{"formula": "ClO3ScSr2", "sg": "P4/nmm", "xc": "r²SCAN+D3(BJ)-ATM", "theoretical VBM–CBM gap [eV]": 4.66}
{"formula": "Al2YZn2", "sg": "I4/mmm", "xc": "HSE06", "theoretical VBM–CBM gap [eV]": 0.00}
{"formula": "MgZn3O4", "sg": "I-42m", "case": "+0.5% uniaxial strain along [100]", "xc": "evGW@r²SCAN", "theoretical VBM–CBM gap [eV]": 4.15, "measured": "Mg0.25Zn0.75O (alloy, wurtzite, P63mc): band gap = 3.8 eV (film, 300 K, optical absorption)"}
{"formula": "MgSb2", "sg": "Pna21", "xc": "HISS+SOC", "theoretical VBM–CBM gap [eV]": 1.60}
{"formula": "GaAl3BP5", "sg": "R3m", "case": "-2% biaxial strain in the (0001) plane", "xc": "DD-PBE0", "theoretical VBM–CBM gap [eV]": 1.60}
{"formula": "BaPdCuGa", "sg": "R3m", "xc": "LDA", "theoretical VBM–CBM gap [eV]": 0.00}
{"formula": "Sc2IrSn", "sg": "P4/mmm", "xc": "r²SCAN", "theoretical VBM–CBM gap [eV]": 0.00}
{"formula": "stannite-type Cu2GeHgS4", "xc": "HSE12s+SOC", "theoretical VBM–CBM gap [eV]": 1.46, "measured": "Cu2GeHgS4 (high-temperature orthorhombic, Pmn21): band gap = 1.6 eV"}
{"formula": "stannite Cu2CdSnS4", "sg": "I-42m", "xc": "B1WC", "theoretical VBM–CBM gap [eV]": 1.11, "measured": "band gap = 1.29 eV (stannite, direct)"}
{"formula": "ordered In0.75Al0.25As", "sg": "P3m1", "case": "-0.75% (0001) biaxial strain", "xc": "HSE06", "theoretical VBM–CBM gap [eV]": 0.84}
{"formula": "CCl2La2", "sg": "P-3m1", "xc": "HISS", "theoretical VBM–CBM gap [eV]": 1.40}
{"formula": "CSi", "sg": "P4_2/mnm", "xc": "MS-PBEl", "theoretical VBM–CBM gap [eV]": 2.39, "measured": "CSi (4H, P63mc): band gap = 3.3 eV"}
{"formula": "In2LaPd", "sg": "Fm-3m", "xc": "GGA-PBEsol", "theoretical VBM–CBM gap [eV]": 0.00}
{"formula": "ordered Zr0.5Ti0.5S3", "sg": "Pm", "case": "[010]–[001] shear strain: +5.4%", "xc": "DD-RSH-CAM", "theoretical VBM–CBM gap [eV]": 1.62}
{"formula": "ordered Sn0.1Ge0.3Si0.6", "sg": "I-4m2", "case": "-2% strain applied along the [110] axis", "xc": "HSE06", "theoretical VBM–CBM gap [eV]": 0.67}
{"formula": "Se5Ta2", "sg": "C2/m", "xc": "HSE06", "theoretical VBM–CBM gap [eV]": 0.00}